We ran r²SCAN+rVV10 on NiAs-type AlAs (P63/mmc) and found that its mean atomic volume is 18 Å3/atom. When AlAs (F-43m) is measured, the volume is 22.67 Å³/atom (diffraction). We ran r2SCAN on pyrochlore lanthanum stannate and found that its ε_elec from r2SCAN is 4.19. When Fe5Al4Si (P4/mmm, #123) is calculated with r2SCAN, the calculated band gap E_g is 0.0 eV. When Pt2B (P-3m1, #164) is calculated with r²SCAN+rVV10, the bulk modulus K is 237 GPa. We ran RPBE on the (0001) surface of LiMg3IrPtGa2 (P3m1) and found that its RPBE adsorption energy of H is -0.48 eV, its RPBE adsorption energy of CH3 is 0.90 eV and its H adsorption energy minus CH3 adsorption energy (RPBE) is -1.38 eV. We ran r2SCAN on Ca7Mn16BeAs16 (Pm, #6) and found that its calculated density is 4.67 g/cm³, its E_hull (compound itself excluded from the hull) is 21 meV atom⁻¹ and its E_coh is 3.73 eV/atom. When the (110) surface of TiW2B4 (Immm) is calculated with r2SCAN, the work function Φ is 4.5 eV. When KHf4N5 (R-3m) is calculated with PBEsol, the bulk modulus K is 178 GPa. When SrLaInSeS3 (Pmc21) is calculated with r²SCAN+rVV10, the elastic shear modulus is 28 GPa and the Young's modulus of elasticity is 74 GPa. We ran r²SCAN+rVV10 on the (0001) surface plane of Ta2BSe2 (R-3m, #166) and found that its surface energy is 0.3 J/m². We ran r²SCAN+U on La12Mo11O36 (P-1, #2) and found that its calculated density is 6.82 g/cm³ and its E_hull (compound itself excluded from the hull) is 18 meV atom⁻¹. We ran r2SCAN on the (01-18) surface plane of CaSi(BO3)2 (R-3, #148) and found that its surface energy is 0.9 J/m².